Crystal, Space group, System, Theory, Calculated smallest direct gap [eV], measured
lonsdaleite (carbon), #194, -, PBE, 4.965, "C (diamond, Fd-3m): smallest direct gap 7.3 eV (298 K)"
ordered InSe0.5S0.5, #31, "(1 0 0)-oriented surface, thickness t = 6.1 Å", HSE06@PBE, 1.366, -
SnSSe, C2/m, "sheet, 1 layer", r²SCAN+D3(BJ), 1.464, -
ZrSiO4, I-4m2, "(100) surface, 5.6 Å film", PBEsol, 3.307, -
Cd2Cl6Zn, #12, "two-dimensional (2D) nanosheet, 1-layer slab", HSE06@PBE, 5.393, -
rhodium(III) oxide, #167, "(0001)-oriented surface, thickness t = 9.2 Å", r2SCAN, 0.711, "bulk Rh2O3 (III, Pbca): band gap 1.2 eV"
WSeS, C2/m, "sheet, 2 layers", r²SCAN+D3(BJ), 1.780, "WSeS (alloy, P63/mmc): optical gap 1.77 eV (1 layer, micro-photoluminescence peak)"
ordered Mg0.5Zn0.5O, #123, -, HSE03, 4.383, "Mg0.5Zn0.5O (alloy, P63mc): band gap 4.5 eV (film)"
Li2NbO6Ta, #148, "(11-20)-oriented surface, thickness t = 5.2 Å", AM05, 3.292, -
SSe2Sn3, #164, "(10-10)-oriented surface, thickness t = 10.8 Å", LAK, 0.474, -
monoclinic GaInO3, #12, "(1 0 0)-oriented surface, thickness t = 12.7 Å", PBEsol, 1.854, "bulk GaInO3 (β-Ga2O3 type, C2/m): band gap 3.3 eV (approximate)"
ordered Si0.5Sn0.5, #166, "(0001)-oriented surface, 20.6-Å-thick slab passivated with hydrogen", HSE06@PBE, 1.133, -
ordered KCl0.5Br0.5, #123, -, HSE06@PBE, 5.757, -
Ge2Sc2SeTe4, #8, "(0 1 0)-oriented surface, thickness t = 5.8 Å", HSE06, 2.265, -
B3 aluminum phosphide, -, "(1 1 0)-oriented surface, thickness t = 15.6 Å", PBE, 1.683, bulk AlP (F-43m): smallest direct gap 3.62 eV (experimental value from Madelung's handbook)
ordered GaTe0.5Se0.5, #8, "two-dimensional (2D) nanosheet, 1-layer slab", LDA, 1.613, "GaTe0.5Se0.5 (alloy, monoclinic, C2/m): band gap 1.8 eV (nanostructure, photoluminescence)"